Simulation summary

InVP₂I₂ [P6̄m2, no. 187], +1% equibiaxial strain in (0001), other strain components zero; MS2; mean density of states in a window of roughly ±0.2 eV centred on EF: 0.400 states/eV per atom
ordered Sc₀.₅In₀.₅N [R3̄m, no. 166], under an applied pressure of 4 GPa; DFT (PBEsol); relative volume variation: -1.938 %
Ge₅Si₇ [P3m1, no. 156]; DFT (PBE); C33: 183.2 GPa; C44: 44.60 GPa
MnTe [P6₃/mmc, no. 194], -1.5% isotropic strain within the (0001) plane; AM05; mean atomic volume: 21 Å3/atom; vs experimental value: unstrained MnTe (Fm-3m): volume = 26.73 Å³/atom (diffraction)
BiSbSe₃ [R3m, no. 160], +1% isotropic strain within the (0001) plane; PET-OMAD-S+D3(BJ) (machine-learned potential); mean atomic volume: 26 Å3/atom
ordered Zr₀.₅Ti₀.₅Se₂ [Pmmn, no. 59]; PBEsol0; theoretical bandgap: 1.4 eV
YAgO₂ [P6₃/mmc, no. 194]; DFT (PBE); theoretical bandgap: 2.5 eV
Cd₅MgS₂Se₄ [P3m1, no. 156]; r2SCAN+D3(BJ) (remark: doubtful: it includes the strain energy of another functional's geometry); heat of formation: -0.9 eV atom⁻¹
gamma-TiCu [P4/nmm, no. 129]; SevenNet-l3i5 (machine-learned potential); mean atomic volume: 14 Å3/atom; vs experimental value: volume = 14.22 Å³/atom (diffraction)
GdIn [Pm-3m]; DFT (PBEsol); average Fermi velocity: 3.697 10⁵ m/s; maximum atom-resolved spin moment: 6.848 μB
cubic BSb; HSE06 hybrid DFT; theoretical minimum direct energy gap: 3.739 eV
In5Ga3Se8 [P3m1], +1.2% shear strain between [0001] and [1-100]; HSE06@PBE; theoretical minimum direct energy gap: 1.015 eV